Formula, Symmetry, Functional, Remark, Formation energy [eV/atom], measured
Pd2AuCu, P4/mmm, DFT-HSE06, -, -0.16, -
NaZr2AsTe2, R-3m, MACE-MPA-0 (machine-learned potential), -, -1.05, -
Hf3Rh6Zn2Ga, Immm, r2SCAN+SOC, doubtful: it includes the strain energy of another functional's geometry, -0.92, -
Mo2GeSi3, Cm, DFT-HSE06, doubtful: it includes the strain energy of another functional's geometry, -0.44, -
Sn2GeSiAs4, I-42m, PET-MAD-S 1.6 (machine-learned potential), -, 0.19, -
Os2S5, C2/m, DFT-PBEsol, -, -0.01, -
ZrZn3, Pm-3m, MACE-MPA-0 (machine-learned potential), -, -0.27, -
Rb2HgTe, Fm-3m, MS2, doubtful: it includes the strain energy of another functional's geometry, -0.73, -
BeZnTe2, P3m1, DFT-PBEsol, -, -0.34, -
CaHgO2, R-3m, WC, -, -1.88, -
HfAuAl, P-6m2, GAM, -, -0.32, -
Be2Hg2ZnS5, I-4m2, SCAN+rVV10, doubtful: it includes the strain energy of another functional's geometry, -0.72, -
MgCu2PbTe4, I-42m, PET-OMat-S (machine-learned potential), -, -0.27, -
Cs2KTlF4, Cm, r2SCAN-L, -, -2.52, -
LaYNi4In2, P-6m2, DFT-r2SCAN, -, -0.38, -
caesium tribromide, R-3m, RPA@r2SCAN, -, -1.19, "CsBr3 (Pnma): formation enthalpy -432.6 kJ/mol (298.15 K, National Bureau of Standards evaluation of measurements)"
InGaSe3, P6_3/mmc, DFT (LDA), -, -0.36, -
CrAuSe4, P2/m, DFT (LDA), doubtful: it includes the strain energy of another functional's geometry, -0.17, -
Ba2MgAu, Amm2, MACE-MPA-0 (machine-learned potential), -, -0.39, -
LaAuPdGe2, I-4m2, DFT-HSE06, doubtful: it includes the strain energy of another functional's geometry, -0.84, -
Cu2ZnSiSe2Te2, Fmm2, DFT (LDA), doubtful: it includes the strain energy of another functional's geometry, -0.12, -
Ba2AgCu2, R-3m, DFT-PBEsol, -, -0.01, -
Lu2CuAu, Fm-3m, DFT-r2SCAN, -, -0.61, -
AuAl6Si2, P-62m, rSCAN, doubtful: it includes the strain energy of another functional's geometry, -0.01, -
CaThI2Br4, C2, PET-MAD-S 1.6+D3(BJ) (machine-learned potential), -, -2.14, -
Mn4Co4BiSb3, P-43m, TM, doubtful: it includes the strain energy of another functional's geometry, -0.05, -
Mg2HgS3, Cc, DFT-r2SCAN, -, -1.18, -
TiTaMnPt, F-43m, RPA@PBEsol, doubtful: it includes the strain energy of another functional's geometry, -0.38, -
ScPdAg, I4mm, DFT-HSE06, -, -0.69, -
PtAgCu2, I4/mmm, DFT-r2SCAN, -, -0.06, -
HfPd2Ag, P4/mmm, TM, -, -0.41, -
Na2LiSb, P6_3/mmc, mBEEF, -, -0.58, -